Calculated properties

arsenic (C2/m, monoclinic) / r2SCAN+rVV10 / atomic volume 21.9 Å^3/atom [observed: As (R-3m): volume 21.52 Å³/atom (299 K, diffraction)]
Ag2In4BiSbS4 (C222, orthorhombic) / LDA / atomic volume 27.0 Å^3/atom
K2LiCuPbO4 (Cm, monoclinic) / r²SCAN / density of states N(E) averaged over approximately EF ± 0.2 eV 0.286 states/eV per atom
yttrium nickel cadmium nitride (Y3Ni3Cd2N2) (R-3m, rhombohedral) / PBEsol / atomic volume 16.1 Å^3/atom
titanium tin sulfide (TiSn2S6) (R-3, rhombohedral) / LDA (remark: doubtful: it includes the strain energy of another functional's geometry) / formation energy per atom -0.87 eV per atom
copper cobalt hafnium selenide (Cu2CoHfSe4) (I-42m, tetragonal) / PBEsol / atomic volume 21.6 Å^3/atom
anti-ThCr2Si2-type Dy2BiO2, under 10 GPa / PBEsol / magnetic moment 1.98 μ_B/atom
ordered Sr0.5Ca0.5O (P-3m1, trigonal) / r²SCAN / formation energy per atom -2.96 eV per atom
lead cadmium tin sulfide (Pb2CdSnS4) (R-3m, rhombohedral) / HISS / theoretical bandgap 0.95 eV
ordered CoGa0.8Al0.2 (P4/mmm, tetragonal), uniaxially strained by +1.5% along [110], zero transverse strain / HSE12s+SOC (remark: doubtful: the cells may be in different spin or electronic states, so their differences needn't come from the stated change) / density of states N(E) averaged over approximately EF ± 0.2 eV 0.262 states/eV per atom
Li2HgGeS2Se2 (Fmm2, orthorhombic) / WC (remark: doubtful) / mh* (harmonic average over directions) 1.028 m_e
CuAgAsO3 (Pc, monoclinic) / GW (G₀W₀@r2SCAN) / theoretical minimum direct energy gap 1.793 eV
zinc nitride (Fmmm, orthorhombic) / PET-MAD-S 1.6 (machine-learned potential) (remark: without LO-TO splitting) / highest-frequency Γ mode without LO–TO splitting 718 cm-1
ordered In0.6Al0.4P (C2/m, monoclinic), (001) biaxial strain, ε = -2.4% / r²SCAN / atomic volume 18.3 Å^3/atom
CsNa2Sb (R3m) / vdW-DF3-opt1 (remark: doubtful: it includes the strain energy of another functional's geometry) / formation energy per atom -0.43 eV per atom
Pd-Co-Pt-Ni compound Pd2Co3Pt2Ni (I-4m2, tetragonal), (100) biaxial strain, ε = -1.5% / EAM (force field) / strain-induced change in total energy 3.783 meV per atom / average in-plane stress (tensile positive) -3.216 GPa
Nb-Cu-Al compound NbCu2Al (P4/mmm, tetragonal) / HSE06 (remark: doubtful) / density of states N(E) averaged over approximately EF ± 0.2 eV 0.365 states/eV per atom / average electron speed at the Fermi level 8.139 10⁵ m/s
Zr6SiP2 (P-62m) / PET-OMAD-S (machine-learned potential) / bulk elastic modulus 128 GPa
SbAl4PAs4 (R3m, rhombohedral) / PBEsol (remark: without LO-TO splitting) / highest-frequency Γ mode without LO–TO splitting 407 cm-1
Sr-Pt-Cu-Ga compound SrPtCuGa2 (P4/nmm, tetragonal), (001) biaxial strain, ε = +0.5% / r²SCAN / cell length a 4.431 Å / unit cell dimension c 9.877 Å / mass per unit volume 8.318 g/cm3 / average nearest-neighbor distance ⟨dNN⟩ 2.667 Å / shortest Sr–neighbor distance in the first coordination shell 3.280 Å / distance from strontium to the furthest atom in its first coordination sphere 3.820 Å
Fe-Pt-Pd-Ni compound Fe6PtPdNi2 (P4mm, tetragonal), (001) biaxial strain, ε = -3% / HISS (remark: doubtful: the run may have ended in a false, metastable or unconverged electronic or spin state) / density of states N(E) averaged over approximately EF ± 0.2 eV 0.354 states/eV per atom / spin polarization ratio near the Fermi energy -43.37 %
Y-Hf-Sc-Rh compound Y2Hf3ScRh6 (I4mm, tetragonal) / PET-OMat-S (machine-learned potential) / lowest Γ-point phonon frequency excluding acoustic modes (imaginary reported as negative) 54.74 cm-1
lead tin titanium oxide (Pb2SnTiO6) (P4/mmm, tetragonal) / r²SCAN / atomic volume 12.9 Å^3/atom
Hf4ZrSTe9 (Cm, monoclinic) / HSE06 / density of states N(E) averaged over approximately EF ± 0.4 eV 0.138 states/eV per atom
Au-Ag compound AuAg (P21/m, monoclinic) / r²SCAN (remark: doubtful: it includes the strain energy of another functional's geometry) / formation energy per atom -0.06 eV per atom [observed: Ag0.5Au0.5 (alloy, Fm-3m): formation enthalpy -0.95 kcal/mol (solid solution)]
Sb4N6S (Pnnm, orthorhombic) / HSE06 / atomic volume 21.7 Å^3/atom
copper tungsten sulfide (CuWS4) (P2/c, monoclinic) / PBEsol / atomic volume 16.9 Å^3/atom
Re-Fe compound ReFe (Pmma, orthorhombic) / PET-OMat-S (machine-learned potential) / atomic volume 12.7 Å^3/atom
Ti3Al (P63/mmc), +1% biaxial strain in the (11-20) plane, other dimensions held / HSE06 / theoretical bandgap 0.00 eV [observed: unstrained Ti3Al (P63/mmc): band gap 0 eV (metallic, no gap)]
BeCd2Se2Te (P3m1, trigonal) / r²SCAN / formation energy per atom -0.66 eV per atom
Mo-Co-Rh compound Mo2Co5Rh (Amm2, orthorhombic), (010) biaxial strain, ε = +1% / PET-OMat-S (machine-learned potential) / strain-induced change in total energy 3.193 meV per atom / average in-plane stress (tensile positive) 4.216 GPa
NbW4Si3C8 (P3m1, trigonal) / PET-MAD-S 1.6 (machine-learned potential) (remark: without LO-TO splitting) / highest-frequency Γ mode without LO–TO splitting 760 cm-1